First-principles data

* GaAlB2N4 (Cm), +2.4% biaxial strain in the (001) plane, other dimensions held: HSE06@PBE calculated VBM–CBM gap 5.2 eV
* Bi4O3S3 (C2): PBE+D3 calculated VBM–CBM gap 0.5 eV
* Rb2AgInF6 (Fm-3m): DFT-PBEsol (remark: doubtful) hole effective mass (harmonic mean over directions) 1.876 m_e
* AgGa (Cmmm), at the lattice parameters of AgAl: RPBE DOS within ~0.2 eV of EF 0.267 states/eV per atom, average vF 11.66 10⁵ m/s
* ZrP (P63/mmc), on the lattice of ZrAs: DFT-PBEsol DOS within ~0.2 eV of EF 0.321 states/eV per atom
* 3C-SiC, (001)-plane biaxial strain: -1%: DFT-PBE volume per atom 10 A^3/atom; vs measured: unstrained SiC (F-43m): volume 10.35 Å³/atom (diffraction)
* Ti4AlC2As (P-6m2), +1% uniaxial deformation along [1-100]: DFT-r2SCAN lattice constant a 3.145 angstrom, c lattice constant 12.86 angstrom, ρ 4.819 g cm⁻³, average nearest-neighbor distance ⟨dNN⟩ 2.287 angstrom, shortest Ti nearest-neighbour distance 2.128 angstrom, distance from titanium to the furthest atom in its first coordination sphere 2.157 angstrom
* SnOS (P213): PET-OMAD-S (machine-learned potential) volume per atom 16 A^3/atom
* ordered FeS0.25Te0.75 (Amm2): PBE+D3(BJ) ρ 6.850 g cm⁻³, average nearest-neighbor distance ⟨dNN⟩ 2.394 angstrom, lattice constant a 3.566 angstrom, lattice constant b 7.087 angstrom, c lattice constant 12.25 angstrom, minimum pair distance r_min around Fe sites 2.238 angstrom
* LaAlO3 (C2/m): MACE-MPA-0 (machine-learned potential) formation energy -3.1 eV atom⁻¹; vs measured: LaAlO3 (perovskite, R-3c): formation enthalpy -1801.6 kJ/mol (298 K)
* LaScAl2O6 (Imm2): DFT-PBE hole effective mass (harmonic mean over directions) 1.116 m_e
* LiAgCS3 (Cc): revPBE volume per atom 21 A^3/atom
* Ge2Si5C5 (P3m1): SCAN (remark: doubtful: it includes the strain energy of another functional's geometry) formation energy 0.6 eV atom⁻¹
* TiFeO3 (Cmcm): SevenNet-l3i5 (machine-learned potential) volume per atom 10 A^3/atom; vs measured: TiFeO3 (R-3): volume 10.53 Å³/atom (diffraction)
* Ga6P2As3Sb (P3m1): DFT-r2SCAN DOS within ~0.4 eV of EF 0.391 states/eV per atom
* BaSrTi2O6 (Cm), (001)-plane biaxial strain: +2%, cell clamped out of plane: DFT-PBEsol lowest Γ-point phonon frequency excluding acoustic modes (imaginary reported as negative) 74.45 1/cm